## tetragonal EuOI (space group P4/nmm, no. 129)
r2SCAN+rVV10 results
remark: the magnetic order is undecided
largest atom-resolved magnetic moment: 6.04 Bohr magnetons
saturation magnetisation μ_0M_s: 0.95 T
abs((N_↑ − N_↓)/(N_↑ + N_↓)) at E_F: 97 %
lowest energy among non-FM spin configurations, referenced to FM: 1 meV per magnetic atom

## LiNbO3-type FeGaO3 (space group R3c, no. 161)
r2SCAN+rVV10 results
largest atom-resolved magnetic moment: 3.78 Bohr magnetons
saturation magnetisation μ_0M_s: 0.00 T
lowest energy among non-FM spin configurations, referenced to FM: -227 meV per magnetic atom
expt.: FeGaO3 (Pna21): ordered moment 3.9 μB (for Fe, Fe1 site); FeGaO3 (orthorhombic Pc2_1n, Pna21): saturation moment per atom 0.09 μB (ceramic, 5 K, vibrating sample magnetometry)

## tetragonal VCrP (space group P4/nmm, no. 129)
PBE results
largest atom-resolved magnetic moment: 0.62 Bohr magnetons
saturation magnetisation μ_0M_s: 0.00 T
abs((N_↑ − N_↓)/(N_↑ + N_↓)) at E_F: 0.0 %
lowest energy among non-FM spin configurations, referenced to FM: -17 meV per magnetic atom

## Bi2CoO6 (space group P42/mnm)
r2SCAN+U results
largest atom-resolved magnetic moment: 2.61 Bohr magnetons
saturation magnetisation μ_0M_s: 0.00 T
abs((N_↑ − N_↓)/(N_↑ + N_↓)) at E_F: 0.0 %
lowest energy among non-FM spin configurations, referenced to FM: -8 meV per magnetic atom

## trigonal TlCo2RuO6 (space group P312, no. 149)
r²SCAN results
largest atom-resolved magnetic moment: 1.50 Bohr magnetons
saturation magnetisation μ_0M_s: 0.00 T
lowest energy among non-FM spin configurations, referenced to FM: -4 meV per magnetic atom

## Ba4MnO5 (space group Cmc21)
r2SCAN+U results
largest atom-resolved magnetic moment: 3.85 Bohr magnetons
saturation magnetisation μ_0M_s: 0.00 T
lowest energy among non-FM spin configurations, referenced to FM: -67 meV per magnetic atom

## monoclinic Mn(HCO2)2 (space group P21/c, no. 14)
r2SCAN+U+rVV10 results
largest atom-resolved magnetic moment: 4.24 Bohr magnetons
saturation magnetisation μ_0M_s: 0.00 T
lowest energy among non-FM spin configurations, referenced to FM: -9 meV per magnetic atom

## tetragonal Rb2MgCoF6 (space group P4/mmm, no. 123)
r2SCAN+U results
largest atom-resolved magnetic moment: 2.64 Bohr magnetons
saturation magnetisation μ_0M_s: 0.00 T
lowest energy among non-FM spin configurations, referenced to FM: -31 meV per magnetic atom

## monoclinic Sr2CoRuO6 (space group C2/m, no. 12)
r2SCAN+rVV10 results
largest atom-resolved magnetic moment: 2.83 Bohr magnetons
saturation magnetisation μ_0M_s: 0.00 T
lowest energy among non-FM spin configurations, referenced to FM: -73 meV per magnetic atom

## hexagonal EuAuSb (space group P63/mmc, no. 194)
r²SCAN results
largest atom-resolved magnetic moment: 6.90 Bohr magnetons
saturation magnetisation μ_0M_s: 1.01 T
abs((N_↑ − N_↓)/(N_↑ + N_↓)) at E_F: 79 %
lowest energy among non-FM spin configurations, referenced to FM: 5 meV per magnetic atom
expt.: saturation moment per atom 2.28 μB (single crystal, in a saturating field, along c, Isothermal magnetization at 2 K)

## triclinic MnCr3V3O7(OH)7 (space group P1, no. 1)
r2SCAN+U+rVV10 results
remark: the magnetic order is undecided
largest atom-resolved magnetic moment: 3.48 Bohr magnetons
saturation magnetisation μ_0M_s: 0.88 T
lowest energy among non-FM spin configurations, referenced to FM: -5 meV per magnetic atom

## orthorhombic CoAlSi (space group Pnma, no. 62)
r²SCAN results
largest atom-resolved magnetic moment: 0.27 Bohr magnetons
saturation magnetisation μ_0M_s: 0.07 T
abs((N_↑ − N_↓)/(N_↑ + N_↓)) at E_F: 50 %
lowest energy among non-FM spin configurations, referenced to FM: 10 meV per magnetic atom

## CuCr2Se4 (space group Fd-3m)
r²SCAN results
largest atom-resolved magnetic moment: 2.86 Bohr magnetons
saturation magnetisation μ_0M_s: 0.44 T
abs((N_↑ − N_↓)/(N_↑ + N_↓)) at E_F: 52 %
expt.: ordered moment 2.8079 μB (spinel, for Cr, 4.2 K, B site), saturation moment per atom 0.706 μB (spinel, 4 K)

## hexagonal YScGe (space group P-62m, no. 189)
r²SCAN results
largest atom-resolved magnetic moment: 0.60 Bohr magnetons
saturation magnetisation μ_0M_s: 0.33 T
abs((N_↑ − N_↓)/(N_↑ + N_↓)) at E_F: 82 %
lowest energy among non-FM spin configurations, referenced to FM: 34 meV per magnetic atom

## cubic Cr3GaC (space group Pm-3m, no. 221)
r²SCAN results
largest atom-resolved magnetic moment: 2.11 Bohr magnetons
saturation magnetisation μ_0M_s: 1.39 T
abs((N_↑ − N_↓)/(N_↑ + N_↓)) at E_F: 1 %
lowest energy among non-FM spin configurations, referenced to FM: 17 meV per magnetic atom

## trigonal NaCo2Al3O9 (space group P-3, no. 147)
r²SCAN results
remark: the magnetic order is undecided
largest atom-resolved magnetic moment: 0.69 Bohr magnetons
saturation magnetisation μ_0M_s: 0.17 T
abs((N_↑ − N_↓)/(N_↑ + N_↓)) at E_F: 100 %

## trigonal MnF2 (space group P-31m, no. 162)
r2SCAN+U results
largest atom-resolved magnetic moment: 4.30 Bohr magnetons
saturation magnetisation μ_0M_s: 0.50 T
lowest energy among non-FM spin configurations, referenced to FM: -21 meV per magnetic atom
expt.: MnF2 (rutile, P42/mnm): ordered moment 5 μB (for Mn)

## tetragonal Cu2FeTiS4 (space group P-4m2, no. 115)
HSE06 results
largest atom-resolved magnetic moment: 3.78 Bohr magnetons
saturation magnetisation μ_0M_s: 0.00 T

## orthorhombic TiTaNb (space group Fmm2, no. 42)
r²SCAN results
largest atom-resolved magnetic moment: 0.58 Bohr magnetons
saturation magnetisation μ_0M_s: 0.00 T
abs((N_↑ − N_↓)/(N_↑ + N_↓)) at E_F: 0.0 %
lowest energy among non-FM spin configurations, referenced to FM: -5 meV per magnetic atom

## monoclinic RbCrCl3 (space group P21/c, no. 14)
r2SCAN+rVV10 results
largest atom-resolved magnetic moment: 3.38 Bohr magnetons
saturation magnetisation μ_0M_s: 0.00 T
lowest energy among non-FM spin configurations, referenced to FM: -6.4 meV per magnetic atom

## MgMn6Ge6 (space group Cmmm)
r²SCAN results
remark: the magnetic order is undecided
largest atom-resolved magnetic moment: 3.21 Bohr magnetons
saturation magnetisation μ_0M_s: 0.00 T
abs((N_↑ − N_↓)/(N_↑ + N_↓)) at E_F: 0.0 %
lowest energy among non-FM spin configurations, referenced to FM: -1 meV per magnetic atom
expt.: MgMn6Ge6 (P6/mmm): ordered moment 2.02 μB (for Mn, 1.4 K, neutron powder diffraction), saturation moment per atom 0.9385 μB (polycrystal, in a saturating field, 5 K, magnetisation at 9 T)

## tetragonal PbFeO2F (space group P4mm, no. 99)
r2SCAN+U results
largest atom-resolved magnetic moment: 3.86 Bohr magnetons
saturation magnetisation μ_0M_s: 0.00 T
lowest energy among non-FM spin configurations, referenced to FM: -207 meV per magnetic atom

## tetragonal MnFePt2 (space group I4/mmm, no. 139)
r²SCAN results
largest atom-resolved magnetic moment: 3.97 Bohr magnetons
saturation magnetisation μ_0M_s: 0.11 T
abs((N_↑ − N_↓)/(N_↑ + N_↓)) at E_F: 28 %
lowest energy among non-FM spin configurations, referenced to FM: -138.3 meV per magnetic atom

## tetragonal Mn2NiCuSb2 (space group P-4m2, no. 115)
PBE results
largest atom-resolved magnetic moment: 3.84 Bohr magnetons
saturation magnetisation μ_0M_s: 0.94 T
abs((N_↑ − N_↓)/(N_↑ + N_↓)) at E_F: 5 %
lowest energy among non-FM spin configurations, referenced to FM: 47 meV per magnetic atom